## BiGa2SbS4 in P2, no. 3
HSEsol results
remark: doubtful: the cell and its end members may not have kept one structure
ΔH_mix relative to GaBiS2 (P2/c) and GaSbS2 (P2/c): -0.942 meV/atom

## LT-zirconium molybdate, ε = +2% along [010], all other strain components zero
MGGAC results
calculated E_gap: 3.86 eV

## Y3Sc4N7 in Immm, no. 71
PET-OMat-S+D3(BJ) (machine-learned potential) results
Hill shear modulus: 139.0 GPa
Young's modulus (Voigt–Reuss–Hill average): 331.8 GPa
Poisson's ratio νH in the Hill approximation: 0.194
polycrystalline longitudinal elastic wave velocity vl: 8.447 km/s
S-wave velocity of the polycrystalline material: 5.207 km/s
Debye temperature from elastic constants: 735.0 K

## NiPb2F6 in P-3, no. 147
BEEF-vdW results
volume per atom: 14.6 Å³ per atom

## Ag2LiPd3Sc6 in Immm, no. 71
OFR2 results
remark: doubtful: it includes the strain energy of another functional's geometry
enthalpy of formation: -0.52 eV per atom

## Sr4As2HBr in R-3m
GGA-PBEsol results
remark: without LO-TO splitting
highest-frequency Γ mode without LO–TO splitting: 616 cm^-1

## ZnCu2GeSeS2Te in Cm, no. 8
HSE results
calculated E_gap: 0.91 eV

## YSr2S3 in P-3m1, no. 164, constrained to the Ca2YS3 lattice
GGA-PBEsol results
bulk resistivity at room temperature: 22.6 μΩ·cm

## PtLaSb in F-43m, no. 216
GGA-PBEsol results
remark: doubtful: the gap is so narrow that the bands may be inverted
electron band mass: 0.03 mₑ

## ordered Hf0.75Ti0.25Se1.25Te0.75 in P3m1, no. 156
BEEF-vdW results
volume per atom: 28.4 Å³ per atom

## AlGaNP in P3m1, no. 156, ε = -2.25% along [11-20], all other strain components zero
rSCAN results
energy relative to the unstrained structure: 5.184 meV/atom
uniaxial stress σ (positive in tension): -5.003 GPa

## NaLaGeO4 in P4/nmm, on the lattice of NaLaHfO4
GGA-PBEsol results
minimum optical phonon frequency ω_min at the Γ point (imaginary modes negative): -55.29 cm^-1

## AlBNP in P3m1, no. 156, biaxial ε∥ = -1.5%, (0001) plane
HSE results
calculated lowest direct bandgap: 2.305 eV

## zirconium monotelluride (ZrTe) in P4/nmm, no. 129, biaxial ε∥ = -2.4%, (001) plane
optB88-vdW results
minimum optical phonon frequency ω_min at the Γ point (imaginary modes negative): 73.05 cm^-1

## Ca6S5 in C2/m
SCAN0 results
calculated E_gap: 1.77 eV

## SbS2 in P2_1, no. 4, constrained to the AsS2 lattice
DD-RSH-CAM+SOC results
calculated E_gap: 1.37 eV

## CaZrGa in P4/nmm
HSE results
remark: without LO-TO splitting
highest-frequency Γ mode without LO–TO splitting: 219 cm^-1

## A15 Cr3Pt in Pm-3n
GGA-PBEsol results
volume per atom: 12.3 Å³ per atom
lab value: volume 13.03 Å³/atom (diffraction)

## BiSnCu in F-43m, no. 216, at a pressure of 3 GPa
r²SCAN+SOC results
volume per atom: 23.5 Å³ per atom

## GeHfO3 in R3m, no. 160
DFT-LDA results
remark: doubtful: it includes the strain energy of another functional's geometry
enthalpy of formation: -2.84 eV per atom

## Rb4HCl2Br in P2/m, no. 10, ε_[100] = -1%, uniaxial
HSE results
minimum optical phonon frequency ω_min at the Γ point (imaginary modes negative): 36.02 cm^-1

## MgCsSbBr6 in P312, no. 149
r²SCAN+D3(BJ) results
calculated lowest direct bandgap: 3.406 eV

## Al2Ga4InAs7 in R3m, no. 160
r²SCAN results
ρ: 4.891 g/cc
⟨dNN⟩: 2.464 angstrom
lattice parameter a: 4.052 angstrom
c-axis lattice parameter: 69.63 angstrom
average nearest-neighbor distance at the 4-coordinate As site: 2.484 angstrom

## BiSbSe2Te in P2_1/m, no. 11
BEEF-vdW results
electron band mass: 0.16 mₑ